Simulation summary

r2SCAN meta-GGA run on rhombohedral C6Si5Ti (No. 146), neutral vacant carbon site (site 1 of 4), vs. pure elements, 48 atoms/cell finished: formation enthalpy = 2.78 eV
GGA-PBEsol run on (010) orthorhombic Co4Pd3 surface (No. 71), t_film = 8.8 Å finished: net magnetization = 1.18 Bohr magnetons per atom
HSE12s run on (001) orthorhombic Br2Yb surface (No. 60), t_film = 10.8 Å finished: E_vac − E_CBM = 2.65 eV
GGA-PBEsol run on Ta3Mo5 (I4mm) finished: density of states within about 0.2 eV of the Fermi energy = 0.492 states/eV per atom, G_Hill = 104.1 GPa, Hill-averaged Young's modulus = 274.9 GPa, elastic constant C11 = 387.9 GPa, elastic constant C12 = 211.7 GPa, elastic constant C13 = 169.0 GPa
GGA-PBEsol run on orthorhombic Cd2F5K (No. 71), fluorine-site oxygen (3-fold site), site fraction 1/20 finished: ΔE_sub = 3.80 eV
SevenNet-0 (machine-learned potential) run on rhombohedral Bi3In4O8Sb (No. 166) finished: volume per atom = 17.2 Å3/atom
optB86b-vdW run on (11-20) hexagonal BIr surface (No. 187), t_film = 7.5 Å (remark: doubtful: it includes the strain energy of another functional's geometry) finished: specific surface energy = 2.65 J/m^2
r2SCAN meta-GGA run on CsInBr3 (R-3), (10-10) surface, 7.0 Å film finished: E_vac − E_VBM = 5.23 eV
MACE-MPA-0 (machine-learned potential) run on monoclinic C2HfNb2 (No. 12), hafnium-site yttrium, site fraction 1/7 finished: ΔE_sub = 1.31 eV
HSE06 hybrid DFT run on rhombohedral BCa2Ir (No. 160), neutral vacant boron site, vs. pure elements, 28 atoms/cell (remark: doubtful: it includes the strain energy of another functional's geometry) finished: formation enthalpy = 1.11 eV
r2SCAN meta-GGA run on orthorhombic Ag2AuCu3In4Sn2 (No. 42) finished: density = 8.653 g/cm³, average distance from each atom to its closest neighbor = 2.697 angstrom, unit-cell edge length a = 8.966 angstrom, cell length b = 8.986 angstrom, lattice parameter c = 12.39 angstrom, average distance from Au to its 8 nearest neighbors = 2.813 angstrom
r2SCAN meta-GGA run on HfPt6Cu (P4/mmm), Mn substituting for Cu, 1 in 4 finished: density of states within about 0.4 eV of the Fermi energy = 0.723 states/eV per atom, spin polarisation of the electronic states near the Fermi level = 2.85 %, largest atomic spin magnetic moment = 4.236 μB
DFT-LDA run on Co2ZnSn4 (R-3m), neutral Zn-on-Sn antisite (9-fold site), 28-atom cell finished: density of states within about 0.4 eV of the Fermi energy = 0.620 states/eV per atom
PET-OMat-S (machine-learned potential) run on γ-GeMg2O4, magnesium-site silver, site fraction 1/16 finished: ΔE_sub = 6.53 eV
GGA-PBEsol run on CoITe, neutral vacant iodine site in a sheet, 36-atom supercell (remark: doubtful) finished: E_vac − E_CBM = 4.44 eV
HSE06 hybrid DFT run on FrCdI3 (C2/m), (110) surface, 17.4 Å film finished: theoretical minimum vertical band gap = 3.918 eV
MACE-MPA-0 (machine-learned potential) run on rhombohedral AlCr3Se8Zn2 (No. 166) finished: enthalpy of formation = -0.65 eV/atom
r2SCAN meta-GGA run on orthorhombic Se6TeZn7 (No. 44), neutral vacant selenium site (site 3 of 3), 28-atom supercell finished: theoretical widest gap in the density of states around EF = 1.493 eV, theoretical ε(lowest unoccupied) − ε(highest occupied) = 1.493 eV
HSE06 hybrid DFT run on rhombohedral ordered Cs0.5Na0.5PbBr3 (No. 146), neutral vacant sodium site, vs. pure elements, 40 atoms/cell (remark: doubtful: it includes the strain energy of another functional's geometry) finished: formation enthalpy = 4.01 eV
HSE06 hybrid DFT run on (110) polar orthorhombic O2Zr surface, t_film = 7.3 Å finished: average distance from each atom to its closest neighbor = 2.019 angstrom, vertical distance between the film's topmost and bottommost nuclei = 5.780 angstrom, smallest interatomic separation = 1.939 angstrom
HISS run on (100) orthorhombic La3Pd surface (No. 62), t_film = 10.8 Å (remark: doubtful: it includes the strain energy of another functional's geometry) finished: specific surface energy = 0.87 J/m^2
HSE06 hybrid DFT run on (001) triclinic C3Hf2Zr2 surface (No. 2), t_film = 11.2 Å finished: density of states within about 0.2 eV of the Fermi energy = 0.493 states/eV per atom
r2SCAN meta-GGA run on monoclinic As2Mo (No. 12) finished: volume per atom = 17.0 Å3/atom [lab value: As2Mo (C2): volume 16.77 Å³/atom (diffraction)]
GGA-PBEsol run on tetragonal Au4Cu (No. 139) finished: Debye temperature ΘD from the average sound velocity = 169.2 K